Calculated properties

| formula | symmetry | system | theory | volume [Å³ per atom] | experimental value |
|---|---|---|---|---|---|
| WRh | Pmma | - | DFT (r2SCAN) | 14.6 | - |
| ZrTi2CuIn2 | I4/mmm | - | BEEF-vdW | 18.8 | - |
| CuAl2-type Fe$_2$B | - | under an applied pressure of 8 GPa | hybrid DFT (HSE06) | 9.1 | Fe2B (I4/mcm) at ambient pressure: volume 9.24 Å³/atom (diffraction) |
| tetragonal CuIn$_3$N$_2$S$_2$ | P$\bar{4}$m2 | - | TM | 18.1 | - |